First-principles data

Task: estimate the PBE0+D3(BJ) result for Cu2Ti3TeP6O24 (R3) (+1.5% biaxial strain in the (0001) plane).
Answer: theoretical smallest direct gap 2.975 eV

Task: estimate the PET-OMat-S+D3(BJ) (machine-learned potential) result for gallium phosphide (GaP) (R-3m).
Answer: volume per atom 20.3 Å³ per atom
Measurements on GaP (F-43m) find a volume of 20.24 Å³/atom (diffraction).

Task: estimate the optB88-vdW result for kalsilite (KAlSiO4) (P63).
Answer: reciprocal of the direction-averaged inverse hole effective mass 1.975 mₑ

Task: estimate the DFT-PBEsol result for Zr4Al2CO (P312).
Answer: average DOS within approximately ±0.4 eV of the Fermi level 0.397 states/eV per atom and energy relative to the P-3m1 ordering -43.82 meV per atom

Task: estimate the DFT-PBEsol result for Zn2HfSnO6 (P21/c) (+3% biaxial strain in the (010) plane, other dimensions held).
Answer: reciprocal of the direction-averaged inverse hole effective mass 1.300 mₑ, total energy per atom referenced to zero strain 24.18 meV per atom and mean biaxial stress (tension positive) 11.32 GPa

Q: What does GW (G₀W₀@PBE) give for fluoroperovskite cesium calcium fluoride?
A: The theoretical band gap is 10.52 eV.

Task: estimate the DFT (LDA) result for InBNSb (P3m1).
Answer: volume per atom 16.1 Å³ per atom

Q: What does PBE+U give for Sr$_4$Co$_3$ReO$_{12}$ (P4/mmm)?
A: The formation energy is -2.30 eV per atom.